Computed values

Bi$_{3}$In$_{4}$ in I$\bar{4}$3d, cubic by r2SCAN+rVV10 → D$_{calc}$ 8.85 g cm⁻³, crystal binding energy relative to isolated atoms 2.59 eV per atom, total density of states (TDOS) at E$_{F}$ 0.55 per eV per atom
ScCuBaS$_{3}$ in Cmcm, orthorhombic by r2SCAN → lattice contribution to the c-axis thermal conductivity at 300 K from Boltzmann transport theory at the r2SCAN level 2.76 W/mK
Mg$_{3}$Ca$_{3}$LiNa$_{2}$Sb$_{2}$AsTe$_{3}$ in P31m, trigonal by r2SCAN → bulk modulus 39 GPa
NbW2C3 in P-6m2 by PBEsol → net spin moment 0.00 μB/atom
Ag$_{2}$BiNi$_{2}$V$_{2}$O$_{12}$As in I4$_{1}$/acd, tetragonal by r2SCAN+U → ΔE$_{f}$ -1.57 eV per atom
OsTi$_{6}$Si in Pm$\bar{3}$, cubic by r2SCAN → bulk modulus 151 GPa
Ti2O3 in Immm by r2SCAN → bulk modulus 194 GPa; vs lab value: Ti2O3 (R-3c): bulk modulus 206 GPa (powder, synchrotron X-ray diffraction in a diamond anvil cell)
Hf$_{2}$Fe$_{4}$PbSr$_{4}$Ba$_{4}$O$_{16}$Br$_{6}$ in P$\bar{4}$m2, tetragonal, carriers: holes by HSE06 (remark: or more, without spin-orbit coupling) → m$_{h}$* in the heaviest direction (HSE06) 50 m0
CsGaSb4 in Pnma, temperature: 300 by r2SCAN+rVV10 → lattice contribution to the c-axis thermal conductivity at 300 K from Boltzmann transport theory at the r2SCAN level 0.76 W/mK
SmHgW2O8 in P-1 by r2SCAN → D$_{calc}$ 7.57 g cm⁻³, energy relative to competing phases 33 meV atom⁻¹
orthorhombic CuB3SeS3 in Immm by HSE06 → calculated energy gap 1.79 eV
NiCo$_{2}$B in Pnma, orthorhombic by r2SCAN → largest atomic magnetic moment 1.56 Bohr magnetons, magnetic polarization J 1.03 T, magnitude of the spin polarisation P at the Fermi energy 59 %, energy by which FM order is favored over the best competing order 15 meV per magnetic atom
Cu2SiTe3 in Pnma by HSE06 → calculated E$_{g}$ (direct) 1.34 eV, D$_{calc}$ 5.50 g cm⁻³, energy relative to competing phases 44 meV atom⁻¹; vs lab value: Cu2SiTe3 (phase not stated): density 5.47 g/cm³
Ca3Ga2Si3O12 in Ia-3d by r2SCAN → electron effective mass for density of states calculations 0.44 m0, hole DOS mass 10.41 m0, minimum energy separation to the next conduction band for states near the CBM 0.91 eV, lightest principal electron mass 0.45 m0, effective electron mass m$_{n}$* in the direction of largest mass 0.45 m0, absolute CBM offset between spin channels 0.00 eV
LiC$_{6}$ in Cmmm, orthorhombic by r2SCAN → modulus of elasticity in shear 129 GPa, E-modulus 308 GPa
Be$_{5}$Si$_{2}$N$_{6}$ in C222, orthorhombic, temperature: 300 by Boltzmann equation in the hybrid HSE06 → average lattice thermal conductivity at 300 K (HSE06) 109.3 W/mK, min. principal κ$_{L}$ (300 K, BTE, HSE06) 101.52 W/mK, highest-to-lowest directional ratio of lattice thermal conductivity κ$_{l}$ at 300 K obtained by solving the BTE with HSE06 1.19, mean ratio of phonon linewidth to phonon frequency at 300 K from the Boltzmann equation with HSE06 force constants 0.26 %, coherence (tunnelling) conductivity normalised to total κ$_{L}$ at 300 K (HSE06 + BTE) 0.27 %
Ag$_{3}$YOIBr$_{3}$ in P4/nmm, tetragonal by r2SCAN → net spin moment 0.00 μB/atom
Sn$_{3}$AlLi in P$\bar{4}$m2, tetragonal by r2SCAN+rVV10 → bulk modulus 46 GPa
AlMg$_{3}$O$_{2}$ in P6$_{3}$/mmc, hexagonal by r2SCAN → modulus of elasticity in shear 81 GPa, E-modulus 195 GPa
Ru$_{4}$CuLiO$_{8}$ in F$\bar{4}$3m, cubic, double counting: following, bands: r2scan, kelvin: 600 by r2SCAN+DMFT at 600 K → sensitivity of the electrical resistivity to a factor-of-ten decrease in the assumed scattering rate 13 %, paramagnetic-state electron thermal conductivity at 600 K from dynamical mean-field theory 2.2 W/mK
monoclinic Tb6IrSe5(10-1) slab in C2/m by r2SCAN → E$_{surf}$ 0.75 J/m2
Y$_{7}$CaN$_{8}$ in Fm$\bar{3}$m, cubic by r2SCAN → calculated energy gap 0.00 eV
Cu$_{3}$K$_{2}$Se$_{3}$ in Cmc2$_{1}$, orthorhombic by r2SCAN+rVV10 → ΔE$_{f}$ -0.62 eV per atom
Tm$_{3}$S$_{4}$ in Cmmm, orthorhombic by r2SCAN+rVV10 → modulus of elasticity in shear 52 GPa, E-modulus 128 GPa